Br2 H1 Y1 (space group #194) was studied in rVV10, where its lowest ω_opt(Γ) (< 0 if imaginary) equals 20.42 cm^-1.
Ag2 Ba1 Ge1 S1 Se3 (space group #1) (+2% uniaxial strain along [100]) was studied in PBEsol (remark: without LO-TO splitting), where its highest-frequency Γ mode without LO–TO splitting equals 354 cm^-1.
Experiment gives unstrained TeO2 (P41212) a refractive index of 2.35. Experiment gives unstrained TeO2 (alpha, tetragonal paratellurite, P41212) an electronic permittivity of 5.38 (single crystal, along c, 300 K, FT-IR reflectance). α-TeO2 (-1.2% uniaxial strain along [100]) was studied in PBEsol, where its lowest ω_opt(Γ) (< 0 if imaginary) equals 62.53 cm^-1, its ε_∞ (isotropic average) equals 6.036 and its directionally averaged long-wavelength refractive index equals 2.457.
Experimentally, unstrained PdTe2 (P-3m1) has a band gap of 0 eV (a metal, no gap). CdI2-type PdTe2 (+2% uniaxial strain along [11-20], other dimensions held) was studied in rSCAN, where its theoretical energy band gap equals 0.00 eV.